tetragonal In₃GaP₄ (P4̄m2, #115), (001)-plane biaxial strain: -0.8% / MACE-MPA-0+D3(BJ) (machine-learned potential) / volume 24.3 Å³ per atom
tetragonal Sc₄AlN₅ (I4/mmm, #139), ε_[100] = -1%, uniaxial / SevenNet-l3i5+D3(BJ) (machine-learned potential) / volume 10.7 Å³ per atom
tetragonal MgHg₄S₅ (I4̄m2, #119) / PBEsol / volume 24.9 Å³ per atom
monoclinic GeSb₂S₂Te₂ (Cm, #8) / PBEsol / volume 28.0 Å³ per atom
hexagonal Li₆NAs (P6̄m2, #187) / PET-OMat-S (machine-learned potential) / volume 12.5 Å³ per atom
SiGe (R-3m) / PET-OMat-S (machine-learned potential) / volume 22.0 Å³ per atom
trigonal WMoS₃Se (P3m1, #156) / GFN1-xTB (tight binding) (remark: doubtful: it relaxed to a cell whose proportions differ from the given one's by over 8%) / volume 17.7 Å³ per atom
rhombohedral LaAgSeTe (R3m, #160) / PBE+D3(BJ) (remark: doubtful: the cell's symmetry or starting geometry may have kept it from a lower structure) / volume 27.5 Å³ per atom
tetragonal BaCu₃Ga₄ (P4/mmm, #123), (001)-plane biaxial strain: +1% / PET-OMat-S (machine-learned potential) / volume 19.5 Å³ per atom
simple cubic Sb, P = 2 GPa / PET-OMat-S (machine-learned potential) / volume 28.8 Å³ per atom; vs experimental value: Sb (Pm-3m) at ambient pressure: volume = 31.55 Å³/atom (diffraction)
tetragonal PbCaNb₂O₆ (P4/mmm, #123) / PBEsol / volume 12.9 Å³ per atom
orthorhombic SrSnO3 (Pnma), +2% uniaxial strain along [010] / MACE-MPA-0 (machine-learned potential) / volume 13.8 Å³ per atom; vs experimental value: unstrained SrSnO3 (Pnma): volume = 13.13 Å³/atom (diffraction)
monoclinic NaLiCr₂O₄ (P2, #3) / PBE+U / volume 10.1 Å³ per atom
orthorhombic ZrNbW₂N₄ (Pmm2, #25), (001)-plane biaxial strain: -1.5% / PBEsol / volume 10.3 Å³ per atom
cubic AlB₃As₄ (P4̄3m, #215) / GFN1-xTB (tight binding) / volume 15.1 Å³ per atom
tetragonal PtCu (P4/mmm, #123) / PBEsol / volume 13.3 Å³ per atom